compound, symmetry, theory, result, expt.
hexagonal MnPtGa, -, revPBE+D3, heat of formation -0.46 eV per atom, -
CrOCl (chromium(III) oxide chloride), Pmmn, PBE+D3, effective isotropic shear modulus μ 28.0 GPa; polycrystalline elastic modulus E 68.4 GPa; Poisson coefficient ν in the isotropic approximation 0.221; elastic constant C11 144 GPa; elastic constant C12 25.9 GPa; elastic constant C13 12.4 GPa, -
L21 Co2TiSn, -, LDA, magnetization M 0.42 μB/atom, saturation moment per atom = 0.49 μB
MnB4 (manganese tetraboride), P21/c, r²SCANh, local spin moment on Mn 0.84 μB, -